Calculated properties

RbTl<sub>2</sub>TaSe<sub>4</sub> in I-42m, no. 121 by rVV10 => calculated band gap 2.04 eV
MgReF6 in R-3, at 10 GPa by evGW0@r2SCAN => calculated band gap 6.47 eV
TmIn<sub>3</sub> in Pm-3m, no. 221 by hybrid DFT (HSE06) => calculated band gap 0.00 eV [experiment: band gap 0 eV (metallic, no gap)]
Mn<sub>2</sub>Fe<sub>2</sub>Pd<sub>3</sub> in Imm2, no. 44, +4.5% shear deformation between [100] and [010] by hybrid DFT (HSE06) => calculated band gap 0.00 eV
TiSn<sub>2</sub>O<sub>6</sub> in P-31m, no. 162, ordered, space group P-31m, 33% unlike pairs by MS0 => calculated band gap 2.47 eV
Nb<sub>5</sub>IrGa<sub>2</sub> in I4/mmm, no. 139 by optB88-vdW => calculated band gap 0.00 eV
Sc2Ga4AlInO12 in C2, -2% uniaxial strain along [100] by DD-r2SCANH => calculated band gap 5.54 eV
HgMgTe<sub>2</sub> in P6<sub>3</sub>mc, no. 186 by PBE0 => calculated band gap 1.66 eV
Zn<sub>3</sub>S<sub>2</sub>Se in P6<sub>3</sub>mc, no. 186, 2 GPa by GW (G0W0@r2SCAN) => calculated band gap 3.12 eV
Pd₃TeSSe₄ in P3m1, (0001)-plane biaxial strain: +1.5%, cell clamped out of plane by HSE06+D3(BJ) => calculated band gap 0.00 eV
CaLaFe<sub>4</sub>Ge<sub>4</sub> in P4/mmm, no. 123, at the lattice parameters of CaLaRu<sub>4</sub>Ge<sub>4</sub> by HSEsol => calculated band gap 0.00 eV
Hf<sub>3</sub>Zr<sub>3</sub>Ru<sub>4</sub>Ir<sub>2</sub> in P4/mmm, no. 123 by HSEsol => calculated band gap 0.00 eV
NbW<sub>3</sub>Se<sub>7</sub>Te in P3m1, no. 156, [1-100] axis strained uniaxially by -3% by HSE06+D3(BJ) => calculated band gap 0.00 eV
BeZn<sub>3</sub>Se<sub>4</sub> in P-43m, no. 215, [001] axis strained uniaxially by +1.5% by DD-r2SCANH => calculated band gap 3.32 eV
gray arsenic in R-3m, no. 166, ε = +4.5% along [11-20], all other strain components zero by rVV10 => calculated band gap 0.00 eV [experiment: unstrained As (grey amorphous): band gap 1.2 eV (300 K)]
VSb<sub>3</sub>Te<sub>8</sub> in R-3m, no. 166 by vdW-DF => calculated band gap 0.00 eV
Sc3BP4 in R3m by DFT (r2SCAN) => calculated band gap 1.21 eV
Be2HgZn2Se5 in R3m by DFT (PBEsol) => calculated band gap 0.61 eV
KHBr<sub>2</sub> in I4/mcm, no. 140, +3% shear deformation between [001] and [100] by rSCAN => calculated band gap 5.17 eV
Ta<sub>4</sub>CoAl<sub>3</sub> in Cm, no. 8 by HISS => calculated band gap 0.00 eV
K<sub>2</sub>BaCd<sub>2</sub>Se<sub>4</sub> in C2/m, no. 12 by DFT (PBEsol) => calculated band gap 1.21 eV
Pb<sub>3</sub>Hg<sub>4</sub>STe<sub>6</sub> in R3m, no. 160 by LDA (VWN) => calculated band gap 0.00 eV
C<sub>2</sub>Br<sub>3</sub>N in P2<sub>1</sub>/c, no. 14, 1.5 GPa by HSE06+D3(BJ) => calculated band gap 4.42 eV
rhombohedral lithium niobate in R3c, no. 161, +6.75% shear deformation between [0001] and [11-20] by hybrid DFT (HSE06) => calculated band gap 5.04 eV [experiment: unstrained LiNbO3 (R3c): band gap 3.97 eV (optical absorption edge)]